Within hybrid DFT (HSE06), MnCo3 [Pm-3m, no. 221] is found to have a total magnetic moment per atom of 2.4 μ_B/atom. Experiment gives Co0.75Mn0.25 (alloy, Fm-3m) a saturation moment per atom of 0.5 μB (magnetisation). Fe5Al4Si [P4/mmm, no. 123] (+3% (110) biaxial strain, out-of-plane dimension fixed) was studied in DFT-PBEsol, where its total magnetic moment per atom equals 0.3 μ_B/atom. Within DFT-PBEsol, Cu2Co2PtNi [P4/mmm, no. 123] is found to have a total magnetic moment per atom of 0.7 μ_B/atom. Zr2Hf2CoIrSi4 [C222] was studied in DFT (LDA), where its total magnetic moment per atom equals 0.1 μ_B/atom. Within DFT (r2SCAN), Lu3CoNi2 [P4/mmm, no. 123] is found to have a total magnetic moment per atom of 0.2 μ_B/atom. Within hybrid DFT (HSE06), BaCrNiAs2 [I-4m2] (at 16 GPa) (remark: doubtful) is found to have a total magnetic moment per atom of 0.4 μ_B/atom. Within DFT (LDA), Mn4Fe2AlPb [I4/mmm, no. 139] (remark: doubtful: it relaxed to a cell whose proportions differ from the given one's by over 8%) is found to have a total magnetic moment per atom of 1.3 μ_B/atom. Within DFT-PBEsol, FeCo4Pd [P3m1, no. 156] (fixed FeCo4Ni cell) is found to have a total magnetic moment per atom of 1.1 μ_B/atom. Within hybrid DFT (HSE06), FeMn4 [I4/m, no. 87] (fixed FeNi4 cell) is found to have a total magnetic moment per atom of 3.5 μ_B/atom. τ-MnAl (-2.4% (110) biaxial strain, out-of-plane dimension fixed) was studied in r2SCAN+SOC, where its total magnetic moment per atom equals 1.3 μ_B/atom. Within DFT-PBEsol, NiAgC4N4 [Cmcm, no. 63] is found to have a total magnetic moment per atom of 0.1 μ_B/atom. Within AM05, PtCo2Pd [P4mm, no. 99] is found to have a total magnetic moment per atom of 1.0 μ_B/atom.